MgMnCl₄ (R3̄m) by r2SCAN+U+rVV10 → theoretical smallest valence-to-conduction band separation at the same k-point 4.77 eV
MgBeH₄ (I4̄) by DFT-HSE06 → theoretical smallest valence-to-conduction band separation at the same k-point 6.93 eV
Pd3Se5Cl (P-1) by DFT-HSE06 → theoretical smallest valence-to-conduction band separation at the same k-point 1.53 eV
TlCdI3 (Cmcm) by DFT-HSE06 → theoretical smallest valence-to-conduction band separation at the same k-point 2.98 eV
Cr3F8 (P-1) by DFT-HSE06 → theoretical smallest valence-to-conduction band separation at the same k-point 3.54 eV, crystallographic density Dx 3.18 g/cc
K₂B₂O₃S (P1) by r2SCAN+rVV10 → theoretical smallest valence-to-conduction band separation at the same k-point 4.04 eV
delafossite CuAlO2 (R-3m) by DFT-r2SCAN → theoretical smallest valence-to-conduction band separation at the same k-point 2.86 eV
CaPa₂As₄ (I4̄2d) by DFT-HSE06 → theoretical smallest valence-to-conduction band separation at the same k-point 0.82 eV
BaLu2ZnO5 (Pnma) by DFT-r2SCAN → theoretical smallest valence-to-conduction band separation at the same k-point 3.54 eV
MgMnTiVO₆ (P1) by DFT-r2SCAN → theoretical smallest valence-to-conduction band separation at the same k-point 0.79 eV
RbNa₃SnO₃ (R3̄) by DFT-HSE06 → theoretical smallest valence-to-conduction band separation at the same k-point 3.18 eV
LiAlO2 (Fd-3m) by DFT-r2SCAN → theoretical smallest valence-to-conduction band separation at the same k-point 7.39 eV
HgF2 (Pnma) by DFT-HSE06 → theoretical smallest valence-to-conduction band separation at the same k-point 2.66 eV
OsInGa₂ (P4₂/mnm) by DFT-HSE06 → theoretical smallest valence-to-conduction band separation at the same k-point 0.85 eV
CsRbK₄O₃ (Ama2) by DFT-HSE06 → theoretical smallest valence-to-conduction band separation at the same k-point 3.24 eV
SrFe₂OS₂ (Pmmn) by DFT-r2SCAN → theoretical smallest valence-to-conduction band separation at the same k-point 0.56 eV
Rb₂GeF₆ (rubidium hexafluorogermanate) (P3̄m1) by DFT-HSE06 → theoretical smallest valence-to-conduction band separation at the same k-point 8.83 eV
NiF₃ (nickel trifluoride) (P312) by DFT-HSE06 → theoretical smallest valence-to-conduction band separation at the same k-point 2.88 eV, crystallographic density Dx 4.53 g/cc
TeO2 (P21) by DFT-HSE06 → theoretical smallest valence-to-conduction band separation at the same k-point 4.91 eV, theoretical E_gap with SO coupling 4.69 eV, crystallographic density Dx 5.40 g/cc, formation energy with respect to competing phases 32 meV per atom [experimental value: TeO2 (P41212): density 5.9 g/cm³; TeO2 (alpha-TeO2 (paratellurite), P41212): smallest direct gap 3.79 eV (powder, diffuse reflectance spectroscopy); TeO2 (α, P41212): optical gap 3.75 eV]
Ca₃MoO₆ (R3̄) by DFT-HSE06 → theoretical smallest valence-to-conduction band separation at the same k-point 4.02 eV
ScVCO₂ (P2₁/m) by r2SCAN+rVV10 → theoretical smallest valence-to-conduction band separation at the same k-point 0.94 eV